Crystal; Symmetry; System; Theory; Remark; Highest zone-center phonon [cm-1]; experiment
cubic SrTiO3; -; uniaxially strained by -3% along [001], zero transverse strain; DFT-PBEsol; without LO-TO splitting; 613; unstrained SrTiO3 (cubic perovskite, Pm-3m): highest zone-centre phonon = 546 cm⁻¹ (earlier experimental reports)
ZrHfMo4N6; No. 164; -; SevenNet-0 (machine-learned potential); without LO-TO splitting; 662; -
Re2Zn; No. 139; -; PET-OMAD-S (machine-learned potential); without LO-TO splitting; 231; -
hcp Cu; P63/mmc; -; DFT-PBEsol; without LO-TO splitting; 254; -
Bi2S3; -; 2D sheet, biaxially strained in plane by -2%; PET-OMat-S (machine-learned potential); without LO-TO splitting; 290; -
CdS; No. 186; with the lattice vectors of CdSe; DFT (LDA); without LO-TO splitting; 253; CdS (F-43m): highest zone-centre phonon = 246 cm⁻¹ (film, 4.1 nm, 100 K, in situ resonant Raman)
GaB5N3P3; Amm2; -; GFN1-xTB (tight binding); without LO-TO splitting; 1467; -
In3Ga; No. 65; pressure: 3 GPa; DFT-PBEsol; without LO-TO splitting; 142; -